DFT results

compound; symmetry; case; method; result; measured
YbAgGe; P-62m; -; B3LYP; net magnetic moment μ 0.00 μB per atom; -
monoclinic K2EuGeSe5; P2_1/c; -; PBEsol; cell volume per atom 28.0 Å3/atom; volume 29.22 Å³/atom (167 K, diffraction)
rock-salt EuSe; Fm-3m; -; LAK; formation energy -2.18 eV per atom; formation enthalpy -450.4 kJ/mol (298.15 K, derived from mean atomisation enthalpy, Knudsen effusion mass spectrometry)
CsGdCdSe3; Cmcm; on the r2SCAN+rVV10 structure; CAM-B3LYP; calculated bandgap energy 5.70 eV; band gap 2.54 eV (single crystal, (001) face)
orthorhombic iridium germanide (IrGe); Pnma; -; r²SCAN+D4; cell volume per atom 15.5 Å3/atom; volume 15.37 Å³/atom (diffraction)
Heusler Mn2VGa; Fm-3m; -; r²SCAN0; cell parameter a 6.252 Å; a = 5.895 Å (polycrystal, 295 K, neutron diffraction)
ottemannite tin sesquisulfide; Pnma; -; HSE06; calculated E_g (direct) 1.71 eV; -
rock-salt lanthanum monotelluride; -; -; rev-vdW-DF2; formation energy -1.61 eV per atom; formation enthalpy -279.2 kJ/mol (298 K, Knudsen effusion mass spectrometry)
orthorhombic strontium hydroxide; Pnma; -; PBEsol; cell volume per atom 11.2 Å3/atom; -
wurtzite gallium nitride; -; -; rVV10; "rigidity modulus μ of the isotropic aggregate 103 GPa; polycrystalline elastic modulus E 256 GPa; Poisson's ratio (polycrystalline average) 0.243; elastic stiffness constant C11 317 GPa; elastic stiffness constant C12 108 GPa; elastic stiffness constant C13 73.5 GPa"; shear modulus 120 GPa (isotropic average), Young's modulus 295 GPa (nanoindentation), Poisson's ratio 0.18 (single crystal, 298 K), C11 390 GPa (wurtzite, single crystal, bulk), C12 141 GPa (wurtzite, 300 K), C13 106 GPa (wurtzite)
monoclinic KZn4(BO3)3; P2/c; with r2SCAN cell and atomic positions; HISS; calculated E_g (direct) 5.74 eV; -
galena (PbS); Fm-3m; -; RPBE; "elastic stiffness constant C33 109 GPa; elastic stiffness constant C44 20.1 GPa; elastic stiffness constant C66 20.1 GPa"; C44 24.8 GPa (galena, single crystal, 298 K)
rutile nickel fluoride; P4_2/mnm; -; vdW-DF-cx; bulk elastic modulus 119 GPa; bulk modulus 120.7 GPa (adiabatic)
Mo5Ge3; P63/mcm; on the r2SCAN structure; RPA; E_coh 5.47 eV per atom; -
hexagonal intermetallic Y5Sn3; P6_3/mcm; -; rVV10; net magnetic moment μ 0.00 μB per atom; -
chalcopyrite silver aluminum selenide; I-42d; -; MS2; calculated E_g (direct) 1.66 eV; band gap 2.55 eV (chalcopyrite)
brucite (magnesium hydroxide); -; -; r²SCAN; cell volume per atom 8.0 Å3/atom; volume 8.20 Å³/atom (diffraction)
orthorhombic NaIn(TeO3)2; Pbca; with r2SCAN cell and atomic positions; r²SCAN0; calculated E_g (direct) 5.34 eV; -
monoclinic niobium triselenide; P2_1/m; -; r²SCANh; "cell parameter a 10.316 Å; b-axis lattice constant 3.506 Å; unit-cell edge length c 15.833 Å; ∠(a, c) 109.23 degrees"; -
rock-salt chromium nitride; Fm-3m; -; HSE06+D3; cell volume per atom 8.7 Å3/atom; volume 8.92 Å³/atom (diffraction)
tetragonal CsPb2Br5; -; -; PBE0; formation energy -1.28 eV per atom; -
PbBiO2Cl; Cmcm; -; MS2; "cell parameter a 5.630 Å; b-axis lattice constant 12.319 Å; unit-cell edge length c 5.581 Å"; a = 5.627, b = 12.425, c = 5.575 Å (diffraction, on the paper's own axes)
Mg2Pb; Fm-3m; on the r2SCAN structure; HLE17; calculated E_g (direct) 0.45 eV; -
theta-Fe4Al13; C2/m; -; r²SCAN+D4; m_spin(Fe) 1.26 μ_B; -
Bi3FeMo2O12; C2/c; -; r²SCAN; E_coh 4.94 eV per atom; -
rock-salt europium sulfide; -; r2SCAN+rVV10 optimized structure; HISS; calculated bandgap energy 0.83 eV; optical gap 1.65 eV (rock-salt, 300 K)
chalcopyrite zinc germanium phosphide; -; -; PBEsol; "cell parameter a 5.425 Å; unit-cell edge length c 10.707 Å"; a = 5.46, c = 10.76 Å (chalcopyrite)
Li3NiCoMnO6; C2; -; revPBE+D3; highest vibrational frequency at Γ including longitudinal-transverse optical splitting 642 cm-1; -
B2 HfRu; Pm-3m; -; vdW-DF2; cell volume per atom 18.1 Å3/atom; volume 16.77 Å³/atom (diffraction)
tetragonal thallium silver telluride (TlAgTe2); I-4m2; -; revPBE; cell volume per atom 31.5 Å3/atom; volume 29.23 Å³/atom (diffraction)
fcc calcium; Fm-3m; -; revTPSS; cell volume per atom 42.0 Å3/atom; volume 43.34 Å³/atom (diffraction)
monoclinic platinum selenide (Pt5Se4); P2_1/c; -; HSEsol; cell volume per atom 18.0 Å3/atom; volume 18.35 Å³/atom (diffraction)